Calculated properties

CdGaPTe (R3m) was studied in optB88-vdW, where its enthalpy of formation equals -0.2 eV atom⁻¹. Measurements on CaZrO3 (Pnma) find a formation enthalpy of -1776 kJ/mol (powder, 298.15 K, hydrofluoric acid solution calorimetry). Within r2SCAN, calcium zirconate (No. 38) is found to have an enthalpy of formation of -3.5 eV atom⁻¹.